Simulation summary

Q: What does PW91 give for a sheet of NbWTe4 (+1.5% uniaxial strain in its plane, at right angles to a shortest lattice vector)?
A: The vacuum work function is 4.9 eV.

Q: What does HSE06@PBE give for LiPO2 [P3m1]?
A: The theoretical bandgap is 2.3 eV.

Experimentally, unstrained AgCl (Fm-3m) has a volume of 21.33 Å³/atom (diffraction).
Task: estimate the DFT-r2SCAN result for rock-salt AgCl [Fm-3m] (-1.5% uniaxial strain along [001]).
Answer: V/N 21 Å³/atom

Q: What does DFT-PBE give for Pt₃Pd₃GeSi₂ [P6̄]?
A: The DOS within ~0.2 eV of EF is 0.205 states/eV per atom.

Q: What does DFT-PBEsol give for GaLiSTe [Fmmm] (at 1 gigapascals)?
A: The V/N is 19 Å³/atom.

Q: What does PBE+U give for Ga₂Cr₂In₂O₉ [Pbam]?
A: The total magnetic moment per atom is 0.4 μ_B/atom.

Q: What does DFT-PBEsol give for Suzuki phase MgLi₆F₈ (+2% (110) biaxial strain)?
A: The effective mass of electrons is 0.74 m_0.

Task: estimate the DFT-r2SCAN result for NbMo2 [P-3m1].
Answer: lowest optical phonon frequency at Γ (imaginary shown as negative) 203.7 cm⁻¹

Task: estimate the PET-MAD-S 1.6 (machine-learned potential) result for CoPd3Si4 [Pm] (-2.4% biaxial strain in the (001) plane).
Answer: V/N 14 Å³/atom

Task: estimate the PBE+D3(BJ) result for Ti₃LiS₆ [P3̄m1].
Answer: DOS within ~0.2 eV of EF 0.358 states/eV per atom

Q: What does DFT-PBEsol give for wurtzite cadmium oxide [P6₃mc]?
A: The lowest optical phonon frequency at Γ (imaginary shown as negative) is 54.41 cm⁻¹.

Task: estimate the MACE-MPA-0 (machine-learned potential) result for SbAlO₃ [R3̄c].
Answer: V/N 11 Å³/atom

Task: estimate the DFT-PBE result for L12 InMg₃.
Answer: bulk modulus B 40 GPa

Task: estimate the DFT-PBEsol result for an ultrathin sheet of magnesium chloride.
Answer: effective mass of electrons 0.39 m_0

Q: What does DFT-PBE give for RuCo2PtSi8 [P4/mmm]?
A: The E_form is -0.4 eV/atom.

Q: What does AM05 give for TaHfN [Pm]?
A: The DOS within ~0.4 eV of EF is 0.363 states/eV per atom.

Q: What does PET-MAD-S 1.6 (machine-learned potential) give for AlNbTiC [P6̄m2]?
A: The E_form is -0.7 eV/atom.

Task: estimate the DFT (LDA) result for VBGe₂ [P3m1].
Answer: E_form 0.3 eV/atom

Q: What does rVV10 give for SnTiPb₂O₆ [P4mm] (+1% axial strain in the [110] direction)?
A: The average Poisson strain is -0.777 %.

Q: What does PBE+D3(BJ) give for ZrW₃Se₈ [Pmm2]?
A: The first-shell Se bond distance (max.) is 2.679 Å.

Task: estimate the DFT-PBE result for GeSiO₄ [P2₁/c] (-2.4% (010) biaxial strain).
Answer: first-shell Si bond distance (max.) 1.873 Å and strain along the (010) plane normal 2.434 %

Q: What does DFT (LDA) give for RhAl4 [R-3m]?
A: The V/N is 15 Å³/atom.

Task: estimate the HSE06@PBE result for Mo₂W₂S₇Se [Pm] (-2.4% biaxial strain parallel to (001), zero out-of-plane strain).
Answer: theoretical bandgap 1.4 eV

Task: estimate the DFT (LDA) result for ZnSnSe₂ [P4mm].
Answer: DOS within ~0.2 eV of EF 0.296 states/eV per atom and mean Fermi velocity ⟨vF⟩ 4.981 10⁵ m/s

Task: estimate the PET-MAD-S 1.6 (machine-learned potential) result for NbHfCN [R3m] (under uniaxial strain of -1.5% in the [0001] direction, other dimensions fixed).
Answer: energy relative to the unstrained structure 3.511 meV atom⁻¹ and σ (uniaxial, tension positive) -6.526 GPa

In the lab, unstrained HfSiO4 (I41/amd) shows a highest zone-centre phonon of 1022 cm⁻¹ (powder, Raman spectroscopy).
Task: estimate the PET-MAD-S 1.6 (machine-learned potential) result for hafnium silicate [Cmmm] (+2.4% biaxial strain parallel to (001), zero out-of-plane strain) (remark: without LO-TO splitting).
Answer: highest Γ-point phonon frequency 817 cm⁻¹

Q: What does DFT-PBE give for rutile-type zirconia (lattice parameters set to SnO₂ values)?
A: The lowest optical phonon frequency at Γ (imaginary shown as negative) is 85.60 cm⁻¹.

Q: What does PET-MAD-S 1.6 (machine-learned potential) give for an ultrathin sheet of lead selenide?
A: The lowest optical phonon frequency at Γ (imaginary shown as negative) is 138.6 cm⁻¹.

Q: What does DFT-r2SCAN give for A15 Zr3Au [Pm-3n] (+2% biaxial strain in the (110) plane, other dimensions held)?
A: The DOS within ~0.2 eV of EF is 0.975 states/eV per atom.

When MgGeN2 (Pna21) is measured, the band gap is 4.28 eV (film, optical transmittance).
Task: estimate the DFT-PBEsol result for magnesium germanium nitride [R3̄m].
Answer: theoretical bandgap 2.4 eV

Task: estimate the DFT-HSE06 result for WSTe [P3m1].
Answer: theoretical bandgap 0.0 eV

Q: What does DFT (LDA) give for Al2SeS [P-6m2]?
A: The lowest optical phonon frequency at Γ (imaginary shown as negative) is 23.46 cm⁻¹.